First-principles data

When moissanite-6H (SiC) is calculated with HSE06, the computed minimum vertical band gap is 4.153 eV. In the lab, SiC (cubic, F-43m) shows a smallest direct gap of 6.0 eV (300 K).
We ran PET-OMat-S (machine-learned potential) on HgZnSTe (#160) and found that its ΔE_f is -0.3 eV per atom.
We ran PBEsol on NaMgBO3 (C2/c) (-1% uniaxial strain along [100]) and found that its volume per atom is 10 Å³ per atom. When unstrained NaMgBO3 (C2/c) is measured, the volume is 10.02 Å³/atom (295 K, diffraction).
When Ti2CN (#123) (at 4 GPa) is calculated with SevenNet-0 (machine-learned potential), the volume per atom is 10 Å³ per atom.